First-principles data

- LiIn (space group Fd-3m): revPBE+D3 bulk modulus B_0 42 GPa; vs experiment: bulk modulus = 47 GPa
- scheelite-type ZrGeO4: PBE+D3 isotropic shear modulus 87.8 GPa, orientation-averaged Young's modulus 231 GPa, isotropic transverse contraction ratio 0.318, single-crystal elastic constant C11 393 GPa, single-crystal elastic constant C12 166 GPa, single-crystal elastic constant C13 128 GPa
- NiWO4 (space group P2/c): HSE06+D3 (remark: D3 may have made this false) spin magnetic moment of Ni 1.71 μ_B; vs experiment: ordered moment = 2.25 μB (for Ni, by neutron diffraction, on a single crystal)
- Cu4O3 (space group I41/amd): r²SCAN+U lattice parameter a 5.789 angstrom, c 9.942 angstrom; vs experiment: a = 5.837, c = 9.932 Å
- rock salt VO (space group Fm-3m): PBEsol lattice parameter a 4.187 angstrom; vs experiment: a = 4.062 Å (cubic)
- fluorite EuF2: RPBE single-crystal elastic constant C33 99.5 GPa, single-crystal elastic constant C44 22.1 GPa, single-crystal elastic constant C66 22.1 GPa; vs experiment: C44 = 29.91 GPa (single crystal)
- full-Heusler Co2MnSn: rev-vdW-DF2 formation enthalpy -0.09 eV atom⁻¹; vs experiment: formation enthalpy = -62.5 kJ/mol (give or take 0.029, at 298 K, by direct synthesis calorimetry)
- tetragonal ADA (NH6AsO4): PBE calculated minimum direct band gap 4.30 eV